Simulation summary

According to DFT-PBEsol, orthorhombic Li4MoCrO8 (Amm2) (-1.6% uniaxial strain along [010]) has a volume of 11.1 Å³ per atom.
At the PBE+D3(BJ) level, monoclinic ordered W0.5Mo0.5S2 (P21/m) shows a volume of 17.6 Å³ per atom.
According to EAM (force field), monoclinic Co3NiCu4 (C2) has a volume of 11.4 Å³ per atom.
At the PBE+D3(BJ) level, ScGaTe3 (P3m1) shows a volume of 30.6 Å³ per atom.
According to DFT-PBE, hexagonal Mn5Si3 (P63/mcm) (-1.5% biaxial strain in the (0001) plane) has a volume of 11.1 Å³ per atom. As measured, unstrained Mn5Si3 (P63/mcm) has a volume of 12.38 Å³/atom (diffraction).
According to DFT-PBE, orthorhombic neodymium oxychloride (NdOCl) (Cmme) has a volume of 18.6 Å³ per atom. Experimentally, NdOCl (P4/nmm) has a volume of 18.25 Å³/atom (diffraction).
At the MACE-MPA-0 (machine-learned potential) level, rhombohedral ordered Cd0.4Hg0.4Zn0.2Te (R3m) (+0.75% biaxial strain in the (0001) plane) shows a volume of 35.9 Å³ per atom.
According to DFT (LDA), CsCdI2Br (Pmmm) (+1.2% uniaxial strain along [010]) has a volume of 36.6 Å³ per atom.
According to PET-OMat-S+D3(BJ) (machine-learned potential), hexagonal ordered In0.5Ga0.5Se0.5Te0.5 (P-6m2) has a volume of 29.7 Å³ per atom.
According to DFT-PBEsol, trigonal WSiC2 (P3m1) has a volume of 11.6 Å³ per atom.
At the PET-MAD-S 1.6 (machine-learned potential) level, orthorhombic Nb2S5 (Cmmm) shows a volume of 24.9 Å³ per atom.
At the rev-vdW-DF2 level, orthorhombic MoCrO6 (Amm2) shows a volume of 14.0 Å³ per atom.
According to DFT-PBEsol, orthorhombic CoPtNiAl (Pmmm) has a volume of 12.2 Å³ per atom.
At the DFT-r2SCAN level, trigonal AgPd6AuSn4 (P-3m1) (at 6 GPa) shows a volume of 16.6 Å³ per atom.
According to PBE+D3(BJ), WSSe (P-6m2) (at 4.5 GPa) has a volume of 17.4 Å³ per atom.
At the DFT-PBE level, rhombohedral TaMo3N4 (R-3m) shows a volume of 10.4 Å³ per atom.